PBEsol+U run on Sr3NiO4 (Pm-3m) (remark: not the ground state) finished: net magnetic moment μ = 0.25 μB per atom
PBEsol run on Mn2SnPb3 (Fmm2, No. 42), -1.2% biaxial strain in the (001) plane finished: net magnetic moment μ = 0.95 μB per atom
HSE03 run on RuCo2NiAl4 (P4/mmm, No. 123), +2.4% biaxial strain in the (100) plane finished: net magnetic moment μ = 0.21 μB per atom
rSCAN run on cubic perovskite SrFeO3 (Pm-3m) finished: net magnetic moment μ = 0.78 μB per atom; vs experiment: saturation moment per atom 0.7 μB (in a saturating field, 4 K, pulsed-field magnetization along [111])
PBEsol+SOC run on TiMnIrCu (P4_2/mmc, No. 131) finished: net magnetic moment μ = 0.70 μB per atom
rVV10 run on W2VSnS8 (Imm2, No. 44), -2.25% biaxial strain in the (010) plane, other dimensions held finished: net magnetic moment μ = 0.10 μB per atom
PBEsol run on Cu2FeSiS4 (Pmn21), spins 90° spiral finished: net magnetic moment μ = 0.00 μB per atom
LDA+U run on GdPdGa (P-62m, No. 189) finished: net magnetic moment μ = 2.42 μB per atom
TM run on Co7Sn (Fm-3m, No. 225) finished: net magnetic moment μ = 1.32 μB per atom
SOGGA run on Ba2CaRuSe6 (I4/m), +2.4% biaxial strain in the (001) plane, other dimensions held finished: net magnetic moment μ = 0.11 μB per atom
PBEsol run on Mn2CuSnS4 (I-42m), on the lattice of Mn2AgSnS4 finished: net magnetic moment μ = 0.00 μB per atom
PBEsol run on MgMn4Se2Te3 (I-4m2, No. 119), spins ferromagnetic finished: net magnetic moment μ = 1.97 μB per atom
r2SCAN run on TaWCo6 (Pmm2, No. 25), +2% biaxial strain in the (001) plane, other dimensions held finished: net magnetic moment μ = 0.52 μB per atom
PBEsol run on Ca3Fe2PbO9 (P-3m1, No. 164), on the lattice of Ba3Fe2PbO9 finished: net magnetic moment μ = 0.40 μB per atom
MS0 run on Co3Pd (P-6m2, No. 187), spins ferromagnetic finished: net magnetic moment μ = 1.42 μB per atom
DD-r2SCANH run on Na2AuCoO4 (Pm) finished: net magnetic moment μ = 0.00 μB per atom